Task: estimate the PET-MAD-S 1.6 (machine-learned potential) result for Au2Na (Fd-3m).
Answer: shear modulus (Hill average) 27.58 GPa, Young's modulus (Hill average) 73.64 GPa, elastic constant C11 99.37 GPa, elastic constant C12 62.03 GPa, elastic constant C44 35.82 GPa and Poisson's ratio (Hill average) 0.335

Task: estimate the DFT-PBEsol result for Ta3NbC4 (I4/mmm) (-2.25% uniaxial strain along [100]).
Answer: volume 10.8 Å³ per atom

Task: estimate the EAM (force field) result for AlAuCu2 (Fm-3m) (under 2.5 GPa pressure).
Answer: volume 13.9 Å³ per atom

Task: estimate the PBE+SOC result for Ga4N6ScY (Cm) (+2.4% (001) biaxial strain, out-of-plane dimension fixed).
Answer: computed band gap 2.32 eV

Experiment gives Ba0.5Sr0.5TiO3 (alloy, Pm-3m) a band gap of 3.46 eV (film, optical absorption edge).
Task: estimate the GW (G₀W₀@PBE) result for ordered Ba0.5Sr0.5TiO3 (Imm2).
Answer: computed band gap 3.59 eV

Task: estimate the PBE+D3(BJ) result for GeSiO4 (Cmmm) (+2.25% shear strain between [001] and [100]) (remark: without LO-TO splitting).
Answer: highest zone-center phonon 859 cm⁻¹

Task: estimate the HSEsol result for a sheet of TiSnF8 (-1% biaxial strain in its plane).
Answer: ionization energy 12.49 eV

Task: estimate the SevenNet-0 (machine-learned potential) result for Cu2InO4Sc (P2/m) ((001) biaxial strain, ε = +0.5%).
Answer: energy relative to the unstrained cell 0.404 meV/atom and mean in-plane stress, positive in tension 0.945 GPa

Task: estimate the vdW-DF-cx result for Ga3NP2 (Cmc21) (ε_[001] = +0.8%, uniaxial).
Answer: hole mass (harmonic mean over directions) 0.294 m_e, energy relative to the unstrained cell 0.708 meV/atom and uniaxial stress, positive in tension 1.603 GPa

Q: What does PET-MAD-S 1.6+D3(BJ) (machine-learned potential) give for gamma-InSe (R3m) (+2.25% uniaxial strain along [11-20])?
A: The lowest optical phonon at the zone centre (negative if imaginary) is 36.13 cm⁻¹.

Q: What does DFT (r2SCAN) give for GaN3Y2 (I4/mmm)?
A: The volume is 13.3 Å³ per atom.

Task: estimate the HSE06@PBE result for ordered RbBr0.5I0.5 (P4/mmm) (using the Cs2BrI cell parameters).
Answer: computed band gap 3.89 eV

Task: estimate the DFT-PBE result for Co2Fe4Mn (Fmm2) ((001) biaxial strain, ε = +0.8%).
Answer: lattice constant a 2.839 Å, lattice constant b 4.058 Å, lattice constant c 27.95 Å, density 8.171 g/cm³, mean distance to the nearest neighbour 2.445 Å and shortest distance from Fe to its first shell of neighbours 2.435 Å

Q: What does DFT (r2SCAN) give for FeLaPS (P4/nmm) (remark: doubtful: it includes the strain energy of another functional's geometry)?
A: The formation energy is -1.08 eV per atom.

Q: What does DFT-PBE give for geikielite (magnesium titanium trioxide) (R-3) (remark: doubtful)?
A: The electron effective mass is 3.73 electron masses.

Task: estimate the PBE+U result for O17Sr8V4 (Imm2).
Answer: largest spin moment on one atom 1.810 μB